Calculations on orthorhombic Cu3Al5 (Pmm2) with EAM (force field) yield a volume of 15.1 Å³/atom.

With MACE-MPA-0+D3(BJ) (machine-learned potential), we obtain for rhombohedral H4SnNCl3 (R3) a volume of 19.5 Å³/atom.

Calculations on tetragonal ordered Mg0.5Zn0.5Te (P-4m2) (uniaxial strain ∥ [001]: +1.2%) with LDA yield a volume of 29.7 Å³/atom.

Calculations on orthorhombic Zn2ZrO4 (Imma) with r2SCAN yield a volume of 11.8 Å³/atom.

Calculations on rhombohedral Sn3NO4F3 (R3) with SevenNet-l3i5 (machine-learned potential) yield a volume of 18.6 Å³/atom.

Calculations on trigonal CaMg2Sb2 (P-3m1) with PBEsol yield a volume of 27.9 Å³/atom. Experiment gives it a volume of 28.51 Å³/atom (diffraction).

With r2SCAN, we obtain for tetragonal Be2SnSiAs4 (I-4) (ε_biax = -0.8% in the (110) plane) a volume of 20.3 Å³/atom.

Calculations on Hf2NbC3 (C2/m) with HSE06 yield a volume of 12.0 Å³/atom.

With SCAN, we obtain for NaBeAs (P63/mmc) a volume of 18.4 Å³/atom. As measured, NaBeAs (P63/mmc) has a volume of 18.85 Å³/atom (diffraction).

Calculations on YScIn2N4 (I-4m2) (+4.5% biaxial strain in the (001) plane) with r2SCAN yield a volume of 13.7 Å³/atom.

With HSE06, we obtain for K2SnBr4 (C2/m) a volume of 36.4 Å³/atom.

With rVV10, we obtain for monoclinic InClBr2 (Cm) a volume of 30.2 Å³/atom.

With HSE03, we obtain for perovskite Ti3AlC a volume of 14.3 Å³/atom.

Calculations on tetragonal Ba2VO4 (I4/mmm) (ε_biax = +2% in the (100) plane) with MACE-MPA-0 (machine-learned potential) yield a volume of 16.1 Å³/atom.

Calculations on Sb2O2Se (I4/mmm) with PBEsol yield a volume of 16.5 Å³/atom.

With r2SCAN, we obtain for fluorite-type PtAl2 (Fm-3m) (-2.4% uniaxial strain along [111]) a volume of 17.0 Å³/atom. In experiments on unstrained PtAl2 (Fm-3m), the volume is 17.20 Å³/atom (diffraction).

With rVV10, we obtain for TlSiS3 (P-31m) (+1.5% biaxial strain in the (0001) plane) a volume of 24.0 Å³/atom.

With PBEsol, we obtain for orthorhombic ordered Mo0.5W1.5Ta (Amm2) a volume of 16.2 Å³/atom.

With PET-OMAD-S (machine-learned potential), we obtain for tetragonal ordered Sc0.6In0.4N (I4/mmm) a volume of 11.7 Å³/atom.

With vdW-DF3-opt1, we obtain for tetragonal WPtAu (P4/nmm) a volume of 16.1 Å³/atom.

Calculations on tetragonal MgLu2SiO6 (I4/m) with r2SCAN yield a volume of 9.9 Å³/atom.

With r2SCAN+D3(BJ), we obtain for orthorhombic InSbSe3 (Cmc2_1) (uniaxial strain ∥ [100]: +1.5%) a volume of 26.7 Å³/atom.

Calculations on orthorhombic Hg6S5Se (Pmm2) with r2SCAN yield a volume of 26.6 Å³/atom.

Calculations on Ni3Cu (R-3m) with r2SCAN yield a volume of 10.7 Å³/atom.